{"formula": "thallium zinc fluoride Tl2ZnF4", "sg": "I4/mmm", "case": "(1 0 0) facet, 4.1-Å-thick slab", "xc": "r2SCAN+SOC", "calculated lowest direct bandgap [eV]": 4.675}
{"formula": "(10-10) Sr2NH surface", "sg": "R-3m", "case": "5.4-Å-thick slab", "xc": "WC", "remark": "doubtful: the gap is so narrow that the bands may be crossed or inverted", "calculated lowest direct bandgap [eV]": 0.393}
{"formula": "sodium beryllium phosphide NaBeP", "sg": "P4/nmm", "case": "(1 0 0) facet, 7.5-Å-thick slab", "xc": "vdW-DF3-opt1", "calculated lowest direct bandgap [eV]": 1.109}
{"formula": "ZrP2O6F2", "sg": "P-3m1", "case": "sheet, 2L", "xc": "HSEsol", "calculated lowest direct bandgap [eV]": 6.046}
{"formula": "silver copper indium selenide Ag2CuInSe4", "sg": "I-42m", "case": "(1 0 0) facet, 3.6-Å-thick slab", "xc": "r2SCAN+SOC", "calculated lowest direct bandgap [eV]": 0.416}
{"formula": "Ra2TeF2", "sg": "I4/mmm", "xc": "HSE", "calculated lowest direct bandgap [eV]": 3.302}
{"formula": "Ba4SbBr5", "sg": "C2/m", "xc": "r2SCAN+D3(BJ)", "calculated lowest direct bandgap [eV]": 1.973}
{"formula": "cadmium mercury oxide Cd2HgO3", "sg": "R-3m", "case": "(11-20) facet, 3.4-Å-thick slab", "xc": "HSE", "calculated lowest direct bandgap [eV]": 2.557}
{"formula": "Sb6STe8", "sg": "Cm", "xc": "rVV10", "calculated lowest direct bandgap [eV]": 0.183}
{"formula": "(11-20) ordered InP0.75Sb0.25 surface", "sg": "R3m", "case": "4.3-Å-thick slab", "xc": "LDA", "calculated lowest direct bandgap [eV]": 1.759}
{"formula": "BiSb3Te6", "case": "(010) film, around 8 Å in thickness, indices relative to the ordered structure's axes", "xc": "HISS", "remark": "doubtful", "calculated lowest direct bandgap [eV]": 1.250}
{"formula": "CuTeSeCl", "sg": "P2_1/c", "xc": "LDA", "calculated lowest direct bandgap [eV]": 1.020}
{"formula": "(0 1 0) Na3BrI2 surface", "sg": "Immm", "case": "9.4-Å-thick slab", "xc": "HSEsol", "calculated lowest direct bandgap [eV]": 4.481}
{"formula": "cesium lead bromide CsPbBr3", "sg": "Cmcm", "case": "(1 0 0) facet, 4.5-Å-thick slab", "xc": "HSE", "calculated lowest direct bandgap [eV]": 3.865}
{"formula": "YSiTe3", "sg": "P-31m", "case": "sheet, 1 monolayer", "xc": "HSE06+D3", "calculated lowest direct bandgap [eV]": 1.847, "mh* (harmonic average over directions) [m_e]": 0.247}
{"formula": "(1 0 0) Ag2SiSe3 surface", "sg": "Cmc2_1", "case": "12.0-Å-thick slab", "xc": "GGA-PBEsol", "calculated lowest direct bandgap [eV]": 1.246}
{"formula": "GeSi6C", "sg": "R3m", "case": "(11-20) surface, 3.7 Å film", "xc": "r2SCAN+SOC", "calculated lowest direct bandgap [eV]": 0.947}
{"formula": "(3 1 1) fluorite CaF2 surface", "case": "8.2-Å-thick slab", "experiment": "bulk CaF2 (Fm-3m): smallest direct gap 12.1 eV (far-UV reflectance)", "xc": "HISS", "calculated lowest direct bandgap [eV]": 8.243}
{"formula": "ordered AgBr0.5I0.5", "sg": "P6_3mc", "case": "sheet, 2L", "xc": "PBE0@PBE", "calculated lowest direct bandgap [eV]": 3.049}
{"formula": "(1 0 0) Ga3Al2P3Sb2 surface", "sg": "Imm2", "case": "8.1-Å-thick slab", "xc": "HSE", "calculated lowest direct bandgap [eV]": 1.630}
{"formula": "yttrium tantalum oxide YTaO4", "sg": "Pmn2_1", "experiment": "YTaO4 (C2/c): optical gap 5.0 eV (single crystal, absorption edge from Tauc plots of polarized transmittance)", "xc": "HSE", "calculated lowest direct bandgap [eV]": 4.895}
{"formula": "cesium rubidium magnesium bromide CsRb2MgBr5", "sg": "Immm", "xc": "HISS", "calculated lowest direct bandgap [eV]": 5.507}
{"formula": "(1 0 0) InAl2NP2 surface", "sg": "Imm2", "case": "9.4-Å-thick slab", "xc": "vdW-DF2", "calculated lowest direct bandgap [eV]": 1.534}
{"formula": "InAl4P2As3", "sg": "Imm2", "xc": "TASK", "calculated lowest direct bandgap [eV]": 2.146}
{"formula": "MgCdSSe", "sg": "Pmn21", "case": "(100) surface, 10.4 Å film", "xc": "HSE", "calculated lowest direct bandgap [eV]": 3.167}
{"formula": "BaCaCdPAs", "sg": "Cmc2_1", "xc": "HSE", "calculated lowest direct bandgap [eV]": 1.616}
{"formula": "cadmium mercury sulfide CdHg2S3", "sg": "Cmc2_1", "case": "(1 0 0) facet, 6.2-Å-thick slab", "xc": "HSE", "calculated lowest direct bandgap [eV]": 2.679}
{"formula": "Sb2Te3", "sg": "P-3m1", "case": "sheet, 3L", "xc": "HISS", "calculated lowest direct bandgap [eV]": 0.854}
{"formula": "Li2TlCl3", "sg": "Immm", "xc": "mBEEF", "calculated lowest direct bandgap [eV]": 4.698}
{"formula": "CsRbLa2O4", "sg": "P-6m2", "case": "(11-20) surface, 3.7 Å film", "xc": "LDA", "calculated lowest direct bandgap [eV]": 1.943}
{"formula": "tin arsenide SnAs", "sg": "R3m", "case": "sheet, 1 monolayer", "xc": "HSE06+D3(BJ)", "calculated lowest direct bandgap [eV]": 1.958}
{"formula": "cesium mercury tin telluride Cs2HgSnTe4", "sg": "I-42m", "case": "(1 0 0) facet, 13.5-Å-thick slab", "xc": "r²SCAN", "calculated lowest direct bandgap [eV]": 1.321}